| formula | symmetry | case | functional | remark | result | measured |
|---|---|---|---|---|---|---|
| InAg2Mg8(010) slab | Imm2 | d_slab = 21.3 Å | r²SCAN+D3(BJ) | - | density of states within about 0.2 eV of the Fermi level 0.337 states/eV per atom | - |
| Au3Cu2In | Cmmm | - | r²SCAN+SOC | - | density of states within about 0.4 eV of the Fermi level 0.285 states/eV per atom | - |
| 6R-TaS2 | - | Ce replacing Ta (site 2 of 2), 1-in-8 replacement | BEEF-vdW | - | substitution energy 0.1 eV | - |
| InCaO2Cl(100) slab | C2/m | d_slab = 10.8 Å | HISS | - | ionization potential 7.8 eV | - |
| hexagonal GeSb4Te7 | P-3m1 | Ru substituting for Ge, 1 in 4 | PET-MAD-S 1.6 (machine-learned potential) | doubtful: it includes the strain energy of another functional's geometry | substitution energy 0.5 eV | - |
| MoHf5Si4 | P4/m | - | PET-OMat-S (machine-learned potential) | - | volume 17 Å³/atom | - |
| AlCu3 | P3m1 | - | PET-MAD-S 1.6 (machine-learned potential) | - | volume 12 Å³/atom | - |
| Cs2KAu3C6 | C2/m | - | HSE06 hybrid DFT | - | formation energy 0.2 eV/atom | - |
| RhSrBaGe(11-20) slab | R3m | d_slab = 8.6 Å | HSEsol+SOC | doubtful: it includes the strain energy of another functional's geometry | surface energy 0.6 J/m2 | - |
| CuLaCa2(110) slab | P4mm | d_slab = 10.2 Å | HISS+SOC | - | work function 2.9 eV | - |
| AuHf4C2P(11-20) slab | P-6m2 | d_slab = 6.6 Å | DFT (PBEsol) | - | work function 3.6 eV | - |
| Ca4Sr3Ba2 | C2/m | neutral interstitial Ba, cell size N_atoms = 36 | HSE06 hybrid DFT | - | density of states within about 0.4 eV of the Fermi level 1.075 states/eV per atom | - |
| Zn3La2Ba | P4/mmm | - | HISS | - | theoretical band gap 0.0 eV | - |
| Pd2ScY(110) slab | Fm-3m | d_slab = 7.1 Å | vdW-DF3-opt1 | - | work function 3.7 eV | - |
| Ga4BNP4 | Cm | neutral missing P atom (site 1 of 4), cell size N_atoms = 30 | N12 | doubtful: the moment doesn't fit the electron count, so bands are partly filled on this k-mesh | theoretical widest gap near the Fermi level 0.331 eV; theoretical gap between filled and empty levels 0.000 eV | - |
| ordered BiSbS1.5Te1.5 | Pm | - | r²SCAN+D3(BJ) | - | mean spacing of the layers 10.16 Å | - |
| InY2N(001) slab | Cmcm | d_slab = 7.2 Å | HSE06 hybrid DFT | - | theoretical band gap 0.0 eV | - |
| BaLaSb | I4/mmm | - | HSE06 hybrid DFT | - | density of states within about 0.4 eV of the Fermi level 0.889 states/eV per atom | - |
| Al3NiRh2 | P4/mmm | - | DFT-LDA | - | density of states within about 0.2 eV of the Fermi level 0.417 states/eV per atom | - |
| TaCrGe | - | (10-10) film, about 12 Å thick (on the ordered crystal's own axes) | r2SCAN meta-GGA | - | density of states within about 0.2 eV of the Fermi level 0.449 states/eV per atom; spin polarisation near the Fermi level -44.55 %; largest spin moment on one atom 2.642 μB | - |
| Ta2CaO6 | C2/m | - | DFT (PBEsol) | - | lowest optical phonon at the zone centre (negative if imaginary) 113.9 cm⁻¹ | - |
| rutile MgF2 | - | - | r2SCAN meta-GGA | - | volume 11 Å³/atom | volume 10.73 Å³/atom (diffraction) |
| CdZn5SeTe5 | P3m1 | Sb substituting for Se, 1 in 4 | r²SCAN+rVV10 | doubtful: it includes the strain energy of another functional's geometry | substitution energy 2.4 eV | - |
| ordered Sr0.5Ca0.5CuF4 | I-4 | neutral Li at an interstitial site, cell size N_atoms = 24 | DFT (PBEsol) | - | net spin moment of the cell 3 μB; largest spin moment on one atom 0.611 μB | - |